{"formula": "CuAu-ordered GaAs₀.₅Sb₀.₅", "xc": "PET-OMat-S (machine-learned potential)", "ΔE_f [eV/atom]": -0.21}
{"formula": "Al₇P₄As₃", "sg": "No. 160", "case": "R3m atomic arrangement with 29% mixed pairs", "xc": "PBE", "mean atomic volume [Å³/atom]": 22.0}
{"formula": "Ga₆AsN₅", "sg": "No. 157", "case": "under biaxial strain of +0.8% in the (0001) plane", "xc": "PBE", "mean atomic volume [Å³/atom]": 13.5}
{"formula": "In2TeS", "sg": "R-3m", "case": "at 2 GPa", "xc": "PBEsol", "lattice parameter a [Å]": 4.130, "lattice constant c [Å]": 19.77, "theoretical density [g/cm³]": 6.642, "average distance from each atom to its closest neighbor [Å]": 2.850, "minimum distance from In to its nearest neighbors [Å]": 2.799, "longest In bond length in the first coordination shell [Å]": 3.005}
{"formula": "t-ZrO₂", "case": "ε_[110] = -0.75%, uniaxial", "xc": "PBE", "mean atomic volume [Å³/atom]": 11.4, "experimental value": "unstrained ZrO2 (P42/nmc): volume = 11.16 Å³/atom (diffraction)"}
{"formula": "ordered Pd₂Ge₀.₅Si₀.₅", "sg": "No. 174", "case": "under biaxial strain of -1% in the (0001) plane", "xc": "PBEsol", "electronic DOS in a window of about ±0.4 eV centered on the Fermi energy [states/eV per atom]": 0.213, "elastic strain energy [meV atom⁻¹]": 1.269, "average of the two in-plane principal stresses (tension taken as positive) [GPa]": -1.310}
{"formula": "AgCuAs₂S₂", "sg": "No. 31", "case": "ε_[100] = -1.5%, uniaxial", "xc": "PET-OMAD-S (machine-learned potential)", "elastic strain energy [meV atom⁻¹]": 0.744, "uniaxial normal stress (compression negative) [GPa]": -0.762}
{"formula": "PtRu₃", "sg": "No. 166", "case": "ε_[11̄00] = -3%, uniaxial", "xc": "PBE", "electronic DOS in a window of about ±0.2 eV centered on the Fermi energy [states/eV per atom]": 1.012, "mean Fermi speed [10⁵ m/s]": 5.130, "elastic strain energy [meV atom⁻¹]": 20.43, "uniaxial normal stress (compression negative) [GPa]": -15.58}